{"formula": "Cd₃MgBa₂", "sg": "R3̄m", "xc": "isotropic Eliashberg theory in PBEsol", "superconducting critical temperature Tc from the isotropic Eliashberg equations [K]": 5.7}
{"formula": "Li2TlInO4", "sg": "I-4m2", "xc": "DFT (r2SCAN)", "remark": "without LO-TO splitting", "top zone-centre optical mode [1/cm]": 527}
{"formula": "In₂Te", "sg": "I4/mmm", "xc": "r2SCAN+rVV10, from the optical spectrum", "ħω_p (Drude) [eV]": 5.47}
{"formula": "InSmO₃", "sg": "P6₃cm", "case": "temperature: 300, mass of: Sm, mass: 167.3", "xc": "Boltzmann equation in r2SCAN, with Sm's mass set to 167.3", "share of κ_lat due to interband phonon tunnelling at room temperature (r2SCAN, Boltzmann equation, mass substitution on one element) [%]": 4, "Γ_4ph/Γ_total of heat-carrying phonons at room temperature (r2SCAN, BTE, mass of one element changed) [%]": 3, "phonon mean free path at 50% cumulative lattice thermal conductivity at room temperature (BTE, r2SCAN, one element's mass changed) [nm]": 175.1}
{"formula": "LaAuO2", "sg": "P63/mmc", "xc": "DFT (r2SCAN)", "remark": "without LO-TO splitting", "top zone-centre optical mode [1/cm]": 655}
{"formula": "perovskite manganese metatitanate", "xc": "harmonic phonons (r2SCAN+U, with PBEsol+U's Born charges)", "lowest optical phonon frequency at Γ from r2SCAN+U (negative if imaginary) [1/cm]": -76, "highest Γ-point phonon frequency without LO-TO splitting (r2SCAN+U) [1/cm]": 775, "min ωph(q) over cell-doubling q (r2SCAN+U, < 0 if imaginary) [1/cm]": 39, "wavenumber of the largest imaginary mode at the r²SCAN+U level (written as negative, 0 if absent) [1/cm]": -76, "highest lattice vibrational frequency from r2SCAN with a Hubbard U correction [1/cm]": 775, "experiment": "MnTiO3 (ilmenite, R-3): highest zone-centre phonon 684 cm⁻¹ (ceramic, 300 K, Raman spectroscopy)"}
{"formula": "NaKSb₂S₄", "sg": "P1", "xc": "DFT (r2SCAN)", "calculated band-gap energy [eV]": 1.6}
{"formula": "Cu₁₁Mg₄Ba₂", "sg": "P3̄m1", "xc": "DFT (PBEsol)", "mass density [g cm⁻³]": 5.26, "N(EF) [per eV per atom]": 0.58}